Calculated properties

rigid-ion Morse (force field) predicts that 2H-ScCuO2 ((10-10) biaxial strain, ε = +2.4%) has a volume of 13.1 A^3/atom. Experiment gives unstrained ScCuO2 (P63/mmc) a volume of 12.78 Å³/atom (11 K, diffraction).

GGA-PBE gives Zr5C2N3 (R-3m) ((0001) biaxial strain, ε = -1.5%) a volume of 12.3 A^3/atom.

r²SCAN predicts that TaCrAlC (P-3m1) (at 15 GPa) has a volume of 11.9 A^3/atom.

PET-OMat-S (machine-learned potential) predicts that ZrSeS (Imma) has a volume of 25.3 A^3/atom.

GGA-PBEsol predicts that BaCuTiO4 (I4mm) has a volume of 12.5 A^3/atom.

r2SCAN+D4 predicts that chalcopyrite copper gallium selenide (I-42d) ((001) biaxial strain, ε = +1.5%) has a volume of 21.8 A^3/atom. When unstrained CuGaSe2 (I-42d) is measured, the volume is 21.76 Å³/atom (293 K, diffraction).

r²SCAN gives InAu3O2 (Pmma) a volume of 19.3 A^3/atom.

PET-OMAD-S (machine-learned potential) gives calcium metal (Ca) (Im-3m) a volume of 40.0 A^3/atom. As measured, Ca (Fm-3m) has a volume of 43.93 Å³/atom (298 K, diffraction).

PET-MAD-S 1.6 (machine-learned potential) gives orthorhombic CaTiO3 (Pnma) (-1% uniaxial strain along [001]) a volume of 11.1 A^3/atom. As measured, unstrained CaTiO3 (Pnma) has a volume of 11.18 Å³/atom (diffraction).

rVV10 gives GeInGa3Te7 (P3m1) a volume of 29.2 A^3/atom.

r²SCAN gives ZrTi5N6 (C2/m) ((001) biaxial strain, ε = +1%) a volume of 10.1 A^3/atom.

PBE+U predicts that CaFe2GeO6 (C2) has a volume of 12.4 A^3/atom.

GGA-PBEsol predicts that Pb2HfTiO6 (P4mm) (+0.8% biaxial strain in the (110) plane) has a volume of 13.4 A^3/atom.

PET-MAD-S 1.6 (machine-learned potential) predicts that Sn3GeSi2N8 (Pm) (-1.2% biaxial strain in the (001) plane) has a volume of 13.2 A^3/atom.

GGA-PBEsol gives Ta2NbRu3 (P4/mmm) a volume of 15.6 A^3/atom.

MACE-MPA-0 (machine-learned potential) predicts that Ta3NbTi2C6 (C2) (pressure: 20 GPa) has a volume of 10.3 A^3/atom.

MACE-MPA-0 (machine-learned potential) predicts that aluminum orthovanadate (AlVO4) (P-42_1m) (pressure: 8 GPa) has a volume of 9.4 A^3/atom.

GGA-PBEsol predicts that V3RuCo2Si3 (Imm2) ((001) biaxial strain, ε = -2.4%) has a volume of 13.5 A^3/atom.

PET-OMAD-S (machine-learned potential) predicts that CsAsCl4 (Cmmm) has a volume of 34.2 A^3/atom.

PBE+U predicts that MgFe2Al2O6 (Pnnm) has a volume of 11.7 A^3/atom.

PBE+rVV10L gives WReSe2Te2 (P3m1) a volume of 22.8 A^3/atom.

PET-OMat-S (machine-learned potential) predicts that FeCo2Sn3 (Cmmm) (+1% uniaxial deformation along [100]) has a volume of 17.7 A^3/atom.

PET-MAD-S 1.6 (machine-learned potential) predicts that In2Ga3AlP6 (Cm) has a volume of 22.1 A^3/atom.

PBE+U predicts that AgFeZrO4 (Pnma) has a volume of 12.9 A^3/atom.

PET-OMat-S (machine-learned potential) gives PdPb2 (I4/mcm) (-3% uniaxial deformation along [001]) a volume of 24.4 A^3/atom. In experiments on unstrained PdPb2 (I4/mcm), the volume is 22.95 Å³/atom (diffraction).

SevenNet-0+D3(BJ) (machine-learned potential) predicts that Sc2GaAlO6 (R3) has a volume of 10.5 A^3/atom.

CHGNet 0.3.0 (machine-learned potential) predicts that HfTi3O8 (P-4m2) has a volume of 10.6 A^3/atom.

rev-vdW-DF2 predicts that rhenium nitride tetrachloride (ReNCl4) (I4) (+0.8% uniaxial deformation along [001]) has a volume of 22.5 A^3/atom.

PET-OMat-S+D3(BJ) (machine-learned potential) gives WMo3S6Se2 (Pm) (-0.5% uniaxial deformation along [010]) a volume of 18.0 A^3/atom.

PBE+D3(BJ) predicts that TiMoS4 (P-6m2) has a volume of 17.7 A^3/atom.

PET-OMat-S (machine-learned potential) gives FeIr (R-3m) a volume of 12.8 A^3/atom.

GGA-PBEsol gives HfTaN2 (C2/m) a volume of 11.2 A^3/atom.